Calculated properties

[r²SCAN+SOC] tetragonal InNi3 (#139): computed band gap Eg = 0.00 eV; vs experiment: InNi3 (P63/mmc): band gap = 0 eV (a metal, no gap)